Computed values

With r²SCAN+rVV10, we obtain for tetragonal Cl4 Fe1 La2 O2 [P4̄m2] a K0 of 48 GPa.

With r²SCAN+U, we obtain for LiV2O4 [P2/m] a volume of 9.2 Å3/atom. As measured, LiV2O4 (Fd-3m) has a volume of 10.00 Å³/atom (295 K, diffraction).

Calculations on rhombohedral Cs1 F7 Te1 [R3] with DFT-HSE06 yield a calculated minimum direct energy gap of 5.91 eV.

With DFT-PBE, we obtain for hexagonal B2 Os3 U1 [P6/mmm] a maximum on-site magnetic moment of 1.24 μB, a μ_0M_s of 0.00 T, a modulus of the electron spin polarization P(EF) of 0.0 % and an energy of the lowest non-ferromagnetic order relative to the ferromagnetic state of -4 meV per magnetic atom.

Calculations on orthorhombic Fe1 Se6 Ta2 [Cmcm] with r²SCAN+rVV10 yield a calculated density of 7.79 g/cm3, an E_hull (compound itself excluded from the hull) of 21 meV/atom and a cohesive energy of 4.92 eV/atom.

With DFT-PBE, we obtain for hexagonal ordered W₀.₇₅Mo₀.₂₅C [P6̄m2] a heat of formation of -0.14 eV/atom.

With r²SCAN+D4, we obtain for NOCl2 [P21] a net magnetic moment μ of 0.00 μB per atom.

Calculations on YFe3Co2 [P6/mmm] with DFT-r2SCAN yield a calculated density of 7.14 g/cm3, an E_hull (compound itself excluded from the hull) of 70 meV/atom, a cohesive energy of 4.68 eV/atom and a DOS(EF) of 0.57 per eV per atom.

Calculations on hexagonal Ag1 Au2 In3 Lu3 [P6̄2m] with DFT-r2SCAN yield a K0 of 93 GPa.

With r²SCAN linear response, mean field, we obtain for tetragonal Cr1 K1 Mn1 Te2 [P4₂/mmc] (transition: Néel) a mean-field Néel temperature T_N from linear-response theory of 1161 K.

Calculations on orthorhombic Ag1 K3 O2 [Ibam] with DFT-HSE06 yield a calculated minimum direct energy gap of 3.11 eV.

Calculations on rhombohedral Al3 Mg3 N5 [R3m] with DFT-HSE06 yield a volume of 11.1 Å3/atom.